First-principles data

We ran WC on SiC2N4 (Pn-3m) (+3% biaxial strain in the (001) plane) and found that its m_e* is 0.76 m₀.
We ran SG4 on Mo2ZrS3Te3 (P3m1) (remark: doubtful: it includes the strain energy of another functional's geometry) and found that its formation energy is -0.57 eV atom⁻¹.
When La2CoAlO6 (R-3) is calculated with PBEsol+SOC, the hole effective mass m_h* harmonically averaged over directions is 3.437 m₀.
We ran PET-OMAD-S (machine-learned potential) on Rh2Ir3Pt3 (C222) and found that its formation energy is 0.00 eV atom⁻¹.
We ran DFT (PBEsol) on V3IrN (Pm-3m) and found that its lowest Γ-point phonon frequency excluding acoustic modes (imaginary reported as negative) is 134.9 cm⁻¹.
When MgBeCd2Te4 (P3m1) (on the lattice of MgBeZn2Te4) is calculated with r2SCAN meta-GGA, the computed band-gap energy is 2.02 eV.
When ordered Mg0.5Cd0.5GeAs2 (P1) is calculated with DFT (PBEsol), the formation energy is -0.14 eV atom⁻¹.
We ran r2SCAN meta-GGA on V3Cr5 (P4/mmm) (+1% biaxial strain in the (110) plane) (remark: doubtful) and found that its strain energy E_s is 2.755 meV atom⁻¹.
We ran DFT (PBEsol) on RbSmO2 (R-3m) (-1.5% uniaxial strain along [0001]) and found that its density of states within about 0.2 eV of the Fermi energy is 1.595 states/eV per atom, its average Fermi velocity is 0.527 10⁵ m/s, its spin polarisation of the electronic states near the Fermi level is 100 %, its largest local magnetic moment (spin contribution) is 5.033 μ_B, its strain energy E_s is 1.593 meV atom⁻¹ and its σ (uniaxial, tension positive) is -1.737 GPa.
When Hf2Ir2Co2InPb (P-4m2) is calculated with OFR2 (remark: doubtful: it includes the strain energy of another functional's geometry), the formation energy is -0.35 eV atom⁻¹.
When Pt7Cu (Fm-3m) (at 5 GPa) is calculated with EAM (force field), the V/N is 14.2 Å³ per atom. Experiment gives Pt7Cu (Fm-3m) at ambient pressure a volume of 14.77 Å³/atom (diffraction).
When Fe2Ni3Ge (P-3m1) is calculated with r2SCAN meta-GGA (remark: doubtful: the cells may differ in a second way, such as a distortion that only some of them made, so their differences needn't come from the stated change), the 589 nm reflectivity is 57.50 %, the index of refraction at 589 nm is 2.884, the 589 nm extinction coefficient is 3.472, the index of refraction at 193 nm is 1.747 and the 193 nm extinction coefficient is 2.000.